## C15 YIr2 (Fd-3m)
PBEsol results
ρ(300 K): 73.4 μΩ·cm

## Na2AuSn (F-43m)
optB88-vdW results
D(E) averaged from about 0.2 eV below to about 0.2 eV above EF: 0.344 states/eV per atom
mean carrier speed at the Fermi energy: 7.679 10⁵ m/s

## TiSiC2 (R3m)
r2SCAN results
enthalpy of formation: 0.19 eV atom⁻¹

## GeSi3 (P3m1)
PBEsol results
remark: without LO-TO splitting
maximum zone-center phonon frequency (no LO-TO splitting): 490 cm^-1
expt.: Si0.75Ge0.25 (diamond-type random alloy, Fd-3m): highest zone-centre phonon = 502 cm⁻¹ (film, 300 K, Raman scattering)

## KTlO2 (R-3m)
PET-OMAD-S (machine-learned potential) results
incompressibility: 78 GPa

## B3As2N (P3m1)
PBEsol results
average volume per atom: 11.1 Å3/atom

## YNiBC (P4/nmm)
PBEsol results
average volume per atom: 11.8 Å3/atom

## 2H-aluminum nitride, biaxial ε∥ = +1.5%, (0001) plane
LDA (VWN) results
calculated band-gap energy: 3.88 eV
expt.: unstrained AlN (wurtzite, P63mc): band gap = 6.2 eV (300 K, direct)

## ScAlN2 (P4/mmm), -1.5% [110] uniaxial strain, lateral dimensions fixed
GLLB-SC results
hole effective mass (harmonic mean over directions): 0.406 m0

## HfZrTiN3 (I4mm)
r2SCAN results
D(E) averaged from about 0.2 eV below to about 0.2 eV above EF: 0.338 states/eV per atom

## HfRuPdSi2 (I-4m2), on the lattice of HfRuNiSi2
r2SCAN results
D(E) averaged from about 0.2 eV below to about 0.2 eV above EF: 0.338 states/eV per atom
isotropically averaged Drude plasma energy: 5.424 eV
ħω_p,ab: 4.632 eV
c-axis Drude plasma frequency: 6.734 eV
product of resistivity and electron mean free path, averaged over directions: 11.85 10⁻¹⁶ Ω m²
ρ0λ within the basal plane: 15.33 10⁻¹⁶ Ω m²

## rocksalt barium sulphide, biaxial ε∥ = -0.75%, (111) plane
GLLB-SC results
effective mass of electrons: 0.46 m0